Computed values

YCoSn (space group Pnma, orthorhombic) | r2SCAN meta-GGA | magnetization 0.00 T | Fermi-level spin polarization magnitude 0.0 % | ferromagnetic stabilization energy relative to the lowest competing magnetic order -55 meV per magnetic atom
CdI2-type FeBr2 (space group P-3m1) | r2SCAN+rVV10 | magnetization 0.00 T; vs experiment: saturation moment per atom 1.416 μB (in a saturating field, 4.2 K, magnetization above the metamagnetic transition at 3.15 T)
CsZr2TeS3 (space group I4/mmm, tetragonal) | r2SCAN+rVV10 | magnetization 0.00 T | Fermi-level spin polarization magnitude 0.0 %
PaIr3B2 (space group P6/mmm) | r2SCAN meta-GGA (remark: the magnetic order is undecided) | magnetization 0.00 T | Fermi-level spin polarization magnitude 0.0 % | ferromagnetic stabilization energy relative to the lowest competing magnetic order -5 meV per magnetic atom